According to DFT-PBEsol, NaAlSe2 in P-3m1 has a calculated energy gap of 1.83 eV.

According to DFT-HSE06, Ta3WTi2C6 in P-3m1, no. 164 (under uniaxial strain of +0.5% in the [11-20] direction) has a calculated energy gap of 0.00 eV.

According to DFT-PBEsol, Ni (nickel) in Fm-3m, no. 225 (under uniaxial strain of +1.5% in the [111] direction) has a calculated energy gap of 0.00 eV. Measurements on unstrained Ni (Fm-3m) find a band gap of 0 eV (a metal, no gap).

At the TASK level, ZrTaGaC in P-3m1, no. 164 (P-3m1-type order, 17% pairs of dissimilar atoms) shows a calculated energy gap of 0.00 eV.

According to DFT-HSE06, NaNbTe2 in P-6m2, no. 187 has a calculated energy gap of 0.67 eV.

According to DFT-HSE06, ScGe2 in Cmcm (-2.4% biaxial strain in the (001) plane) has a calculated energy gap of 0.00 eV. Experiment gives unstrained ScGe2 (Cmcm) a band gap of 0 eV (a metal, no gap).

According to WC, AuPbBi in P3m1, no. 156 (biaxially strained by +2% in the (0001) plane) has a calculated energy gap of 0.00 eV.

At the GW (G0W0 from PBE) level, InGaAlP3 in P3m1 shows a calculated energy gap of 1.83 eV.

According to DD-r2SCANH, monoclinic ferrocene (C10H10Fe) has a calculated energy gap of 7.19 eV.

According to DFT-r2SCAN, CoIr2PdGe4 in Pm, no. 6 has a calculated energy gap of 0.00 eV.

At the HSE06+D3(BJ) level, W2S3Se in R3m, no. 160 (R3m-type order, 5% pairs of dissimilar atoms) shows a calculated energy gap of 1.33 eV.

According to BEEF-vdW, Cu2CdSiTe4 in Aem2, no. 39 has a calculated energy gap of 0.00 eV.

According to DFT-PBEsol, InAlBSb3 in Cm, no. 8 (Cm-type order, 57% pairs of dissimilar atoms) has a calculated energy gap of 0.00 eV.

According to DFT-HSE06, Na2InGaTe4 in I-42m, no. 121 has a calculated energy gap of 1.23 eV.

At the DFT-HSE06 level, Mg2Ge2S3Se in C2/m, no. 12 shows a calculated energy gap of 1.13 eV.

According to TM, MgPb2SSe2 in Cmc2_1, no. 36 (in the unit cell of MgCd2SSe2) has a calculated energy gap of 0.00 eV.